{"compound": "bismuth oxide (Bi2O3)", "space_group": "P-1", "method": "HSE", "theoretical band gap E_g [eV]": 3.49, "measured": "Bi2O3 (P21/c): band gap 2.8 eV (approximate)"}
{"compound": "NiPSe", "space_group": "Pbcn", "method": "r²SCAN", "theoretical band gap E_g [eV]": 0.60}
{"compound": "VO", "space_group": "Pmmn", "method": "r²SCAN", "maximum local magnetic moment [μ_B]": 2.05, "magnetization [T]": 0.00, "magnetic energy difference ΔE = E_other − E_FM (lowest-energy other order) [meV per magnetic atom]": -451}
{"compound": "NaZr2Nb2Ge2O", "space_group": "P4/nmm", "method": "r²SCAN", "bulk modulus B [GPa]": 115}
{"compound": "beta-Y5Mg24", "method": "r²SCAN", "formation enthalpy [eV per atom]": -0.06, "measured": "formation enthalpy -217 kJ/mol (by calorimetry)"}
{"compound": "TiMoN2", "space_group": "Pmmn", "method": "r²SCAN", "volume per atom [A^3/atom]": 9.7}
{"compound": "SrY2Ga2O5S2", "space_group": "I4/mmm", "system": "start: r²SCAN", "method": "G₀W₀@r2SCAN", "smallest direct energy gap from single-shot GW with r²SCAN orbitals and eigenvalues [eV]": 4.13, "E_g,dir − E_g (G0W0 on r2SCAN) [eV]": 0.00}
{"compound": "NiIrAs2Se2", "space_group": "Pc", "method": "r²SCAN", "magnetic moment per atom [μB per atom]": 0.00}
{"compound": "Cs2La2Ti3O10", "space_group": "I4/mmm", "method": "r2SCAN+U+rVV10", "theoretical lowest direct bandgap [eV]": 2.79}
{"compound": "Ba2ThSb2O", "space_group": "Immm", "method": "r2SCAN+rVV10", "volume per atom [A^3/atom]": 33.5}
{"compound": "LiMgFeCr2VO8", "space_group": "C2/m", "method": "r²SCAN", "volume per atom [A^3/atom]": 10.3}
{"compound": "LaBiO2S", "space_group": "I4mm", "method": "G0W0 with spin-orbit coupling", "theoretical band gap E_g [eV]": 2.62}
{"compound": "CaNdGa3O7", "space_group": "P2_1", "method": "derived from a search for surface states (r2SCAN)", "remark": "may differ on a face or cut of like energy; 4f levels left out", "surface-to-bulk band gap ratio (semilocal DFT) [%]": 59}
{"compound": "beta-dicalcium silicate", "space_group": "P2_1/c", "system": "site: Ca1", "method": "an estimate of Ce³⁺'s light (r2SCAN+U ΔSCF and a learned potential's force constants, scaled to measurement)", "predicted energy of the 5d–4f luminescence of Ce³⁺ [eV]": 3.17}
{"compound": "TaSe", "space_group": "R-3m", "method": "r2SCAN+D4", "formation enthalpy [eV per atom]": -0.69}
{"compound": "Co2GaGe", "space_group": "Pmn2_1", "method": "r²SCAN", "magnetic moment per atom [μB per atom]": 0.00}
{"compound": "Sc3ReC4", "space_group": "Immm", "system": "(101) surface", "method": "r²SCAN", "E_surf [J/m²]": 2.24}
{"compound": "MnNi3Pt4", "space_group": "I4/mmm", "method": "r²SCAN", "volume per atom [A^3/atom]": 13.5}
{"compound": "Fe4BP2", "space_group": "I4/mcm", "system": "compare: mixture", "method": "RPBE against the same mixture relaxed again", "RPBE reaction energy for formation from the competing phases [meV atom⁻¹]": 137}
{"compound": "Y2AgGaO5", "space_group": "P-6m2", "method": "r²SCAN", "theoretical lowest direct bandgap [eV]": 3.47}
{"compound": "BaNd18Te21", "space_group": "P-62m", "method": "r2SCAN+rVV10", "theoretical density [g/cm^3]": 6.51, "formation energy ΔE_cp relative to the most competing phases [meV atom⁻¹]": 32, "electronic DOS g(E_F) [per eV per atom]": 0.51}
{"compound": "PrNi2As2", "space_group": "P4/nmm", "method": "r²SCAN", "theoretical density [g/cm^3]": 8.10, "formation energy ΔE_cp relative to the most competing phases [meV atom⁻¹]": -5, "electronic DOS g(E_F) [per eV per atom]": 0.35}
{"compound": "Co2GeO6", "space_group": "P4_2/mnm", "method": "r²SCAN", "bulk modulus B [GPa]": 264}
{"compound": "ScTiRh2SbTe", "space_group": "P-4m2", "system": "(001) facet", "method": "r²SCAN", "remark": "may be polar", "E_surf [J/m²]": 1.46}
{"compound": "Zr3Sn7O20", "space_group": "P2/m", "method": "HSE", "volume per atom [A^3/atom]": 12.3}
{"compound": "La3AuO4", "space_group": "P4/mmm", "method": "r²SCAN", "magnetic moment per atom [μB per atom]": 0.00}
{"compound": "IrPt3Cu2In2", "space_group": "Fmmm", "method": "r²SCAN", "formation enthalpy [eV per atom]": -0.30}
{"compound": "Mg6Cd2InSe9", "space_group": "P1", "method": "HSEsol", "volume per atom [A^3/atom]": 26.5}
{"compound": "SrCdHf2O6", "space_group": "R-3", "method": "r2SCAN, for its lowest face", "surface energy γ [J/m²]": 0.73, "E_vac − E_VBM for this surface [eV]": 6.05}
{"compound": "Hf6HgZn2C4Bi", "space_group": "P21/m", "method": "r²SCAN", "magnetic moment per atom [μB per atom]": 0.00}
{"compound": "BiGeTaO6", "space_group": "P312", "method": "DD-RSH-CAM with spin-orbit coupling", "theoretical band gap E_g [eV]": 3.86}
{"compound": "spinel ZnGa2O4", "space_group": "Fd-3m", "method": "r²SCAN", "volume per atom [A^3/atom]": 10.3}